{"compound": "KSbCl4", "space_group": "C2/m, no. 12", "method": "PBEsol+D3", "remark": "doubtful: it relaxed to a cell whose proportions differ from the given one's by over 8%", "reciprocal of the direction-averaged inverse hole effective mass [mₑ]": 1.408, "isotropic shear modulus μ (Hill approximation) [GPa]": 9.80, "Hill-averaged Young's modulus [GPa]": 26.25, "polycrystalline Poisson's ratio ν (Hill average)": 0.339}
{"compound": "InZr3N", "space_group": "Pm-3m, no. 221", "system": "-3% uniaxial strain along [001]", "method": "PET-OMat-S (machine-learned potential)", "mean atomic volume [A^3/atom]": 18.4}
{"compound": "AlRb3F6", "space_group": "I4/mmm, no. 139", "system": "on the lattice of Cs3AlF6", "method": "r2SCAN0", "calculated smallest direct gap [eV]": 8.180}
{"compound": "C2H8FN4O4P", "space_group": "Cc, no. 9", "measured": "volume = 9.40 Å³/atom (120 K, diffraction)", "method": "PET-MAD-S 1.6+D3(BJ) (machine-learned potential)", "mean atomic volume [A^3/atom]": 9.2}
{"compound": "InSb (indium(III) antimonide)", "space_group": "C2/m, no. 12", "method": "r2SCAN+D3(BJ)", "mean density of states in a window of roughly ±0.2 eV centred on E_F [states/eV per atom]": 0.501, "mean magnitude of the group velocity on the Fermi surface [10⁵ m/s]": 11.91}
{"compound": "MgCr5O8", "space_group": "F-43m", "method": "PBEsol", "remark": "doubtful", "maximum local spin moment [Bohr magnetons]": 2.907}
{"compound": "Al2Au2C3", "space_group": "R3m, no. 160", "system": "at 4.5 GPa", "method": "r²SCAN", "mean atomic volume [A^3/atom]": 13.0}
{"compound": "In2CaTe4", "space_group": "I422, no. 97", "system": "-4.5% biaxial strain in the (001) plane, other dimensions held", "method": "PET-OMAD-S (machine-learned potential)", "energy relative to the unstrained structure [meV per atom]": 28.42, "average of the two in-plane principal stresses (tension taken as positive) [GPa]": -3.515}
{"compound": "wurtzite MgS", "space_group": "P63mc", "method": "r²SCAN", "c33 [GPa]": 89.37, "c44 [GPa]": 20.03, "polycrystalline Poisson's ratio ν (Hill average)": 0.345, "longitudinal acoustic velocity (polycrystalline average) [km/s]": 6.553, "polycrystalline shear wave velocity [km/s]": 3.188, "Debye temperature from elastic wave velocities [K]": 377.4}
{"compound": "Al4Ag", "space_group": "R-3m, no. 166", "method": "HISS", "calculated energy band gap [eV]": 0.00}
{"compound": "ZnPb3Se2Te2", "space_group": "R-3m, no. 166", "method": "GFN1-xTB (tight binding)", "c44 [GPa]": 18.35, "polycrystalline Poisson's ratio ν (Hill average)": 0.411, "longitudinal acoustic velocity (polycrystalline average) [km/s]": 3.290, "polycrystalline shear wave velocity [km/s]": 1.278, "Debye temperature from elastic wave velocities [K]": 143.9}
{"compound": "Ca2B2SiO7", "space_group": "P-42_1m, no. 113", "system": "-1% uniaxial strain along [100]", "measured": "unstrained Ca2B2SiO7 (P-421m): volume = 10.19 Å³/atom (diffraction)", "method": "PET-OMAD-S (machine-learned potential)", "mean atomic volume [A^3/atom]": 10.0}